MgLa2SiO6 (P4/mmm) / DFT-PBEsol / formation energy per atom -3.2 eV atom⁻¹
Nb2O6SnSr (P4/mmm) / DFT-PBEsol / mean atomic volume 13 Å³/atom
MoN2W (P-6m2), +2.4% biaxial strain in the (0001) plane / vdW-DF-C09 / density of states N(E) averaged over approximately E_F ± 0.4 eV 0.456 states/eV per atom
Ga (Cmce), -4.5% biaxial strain in the (001) plane, other dimensions held / DFT-PBEsol / wavenumber of the lowest-lying optical phonon at the Brillouin zone centre (negative if imaginary) 96.33 cm-1
GeN8Si5 (Pm) / PET-OMat-S (machine-learned potential) / formation energy per atom -1.0 eV atom⁻¹
Ba2O6SnTi (Pmm2) / DFT (r2SCAN) / calculated band gap 2.7 eV
V2WMoS8 (P-6m2), +1.5% biaxial strain in the (0001) plane, other dimensions held / RPBE / density of states N(E) averaged over approximately E_F ± 0.4 eV 0.254 states/eV per atom / spin polarisation of the electronic states near the Fermi level -25.91 % / largest atomic spin magnetic moment 0.759 μ_B
Ag2AlCu (P3m1) / PET-MAD-S 1.6 (machine-learned potential) / mean atomic volume 15 Å³/atom
PZT 50/50 (Pb2ZrTiO6) (I4mm) / GLLB-SC (remark: doubtful) / average electron effective mass 1.08 m₀
Ag3Ti (Pm-3m) / TPSS / magnetic moment 0.5 μB/atom
aluminum (Al), at 4 GPa / SevenNet-l3i5 (machine-learned potential) / mean atomic volume 16 Å³/atom; vs measured: Al (Fm-3m) at ambient pressure: volume = 16.41 Å³/atom (diffraction)
PbHfO2S (Pmm2), at 8 GPa / HSE06@PBE / calculated band gap 1.8 eV
trigonal selenium (P3_121) / DFT-PBEsol (remark: doubtful: it relaxed to a cell whose proportions differ from the given one's by over 8%) / mean atomic volume 24 Å³/atom; vs measured: volume = 26.10 Å³/atom (diffraction)
GeIn2Na2S6 (Cc), +2.25% uniaxial strain along [100] / revPBE / calculated smallest valence-to-conduction band gap at the same k-point 2.298 eV; vs measured: unstrained GeIn2Na2S6 (Cc): band gap = 3.17 eV (powder, 298 K, UV-vis diffuse reflectance)
sodium selenate (Na2SeO4) (Fddd) / DFT-PBE / formation energy per atom -1.4 eV atom⁻¹; vs measured: formation enthalpy = -258 kcal/mol (298 K)
AlCPW (P3m1) / PET-OMAD-S (machine-learned potential) / wavenumber of the lowest-lying optical phonon at the Brillouin zone centre (negative if imaginary) 123.1 cm-1
CN3Nb4 (Cmmm) / vdW-DF / density of states N(E) averaged over approximately E_F ± 0.2 eV 0.432 states/eV per atom
Cd3Mn3O8 (C2/m), +1.5% uniaxial strain along [010], other dimensions held / DFT-PBEsol / largest atomic spin magnetic moment 3.603 μ_B / strain-induced change in total energy 0.497 meV atom⁻¹ / tension-positive uniaxial stress 1.062 GPa
MoTaTe6Zr, sheet / DFT (r2SCAN) / density of states N(E) averaged over approximately E_F ± 0.2 eV 0.499 states/eV per atom / spin polarisation of the electronic states near the Fermi level -11.86 % / largest atomic spin magnetic moment 1.576 μ_B
O3ScY (P3m1) / DFT-PBE / mean atomic volume 13 Å³/atom
Al2Si (P6_222) / DFT-PBEsol / mass per unit volume 2.917 g/cm3 / average nearest-neighbour interatomic distance 2.723 Å / cell parameter a 4.752 Å / c-axis length 7.165 Å / average distance from the Si site to its 10 nearest neighbors 2.746 Å
GeSeSn2Te2 (P3m1) / DFT-PBEsol (remark: doubtful: the gap is so narrow that the bands may be inverted) / directionally averaged hole effective mass (harmonic mean) 0.258 m₀
InPS6Sr2 (Pmm2) / DFT-PBEsol / formation energy per atom -1.0 eV atom⁻¹
yttrium tantalate (YTaO4) (I-4m2), +0.8% biaxial strain in the (001) plane / DFT (r2SCAN) / strain-induced change in total energy 1.616 meV atom⁻¹ / mean in-plane stress (negative in compression) 2.327 GPa
AsNb2P3Ta2 (Pmm2), -1.2% uniaxial strain along [100] / DFT (r2SCAN) / strain-induced change in total energy 1.981 meV atom⁻¹ / tension-positive uniaxial stress -3.226 GPa
BiInO3 (Pnma), +1% biaxial strain in the (001) plane / PBE+D3 / mean atomic volume 14 Å³/atom; vs measured: unstrained BiInO3 (Pnma): volume = 13.99 Å³/atom (diffraction)
Co4Fe5Pd (P4/mmm) / DFT-PBE (remark: doubtful) / density of states N(E) averaged over approximately E_F ± 0.2 eV 0.722 states/eV per atom
GeO8Si3 (Cmmm), +2.4% biaxial strain in the (001) plane, other dimensions held / GLLB-SC / average electron effective mass 0.44 m₀
Co3AlC (Pm-3m), on the lattice of Co3SnC / DFT (r2SCAN) / magnetic moment 0.6 μB/atom
Al2As5In5P2 (R3m), +2% uniaxial strain along [0001], other dimensions held / MACE-MPA-0 (machine-learned potential) / strain-induced change in total energy 3.630 meV atom⁻¹ / tension-positive uniaxial stress 2.127 GPa
As4GaIn3 (Cm) / AM05 / calculated band gap 0.0 eV; vs measured: In0.75Ga0.25As (alloy, F-43m): band gap = 0.57 eV (12 K, band-to-band photoluminescence peak)
AlGaN4Sc2 (P-1), P-1 order with 80% unlike pairs / PET-OMat-S (machine-learned potential) / mean atomic volume 10 Å³/atom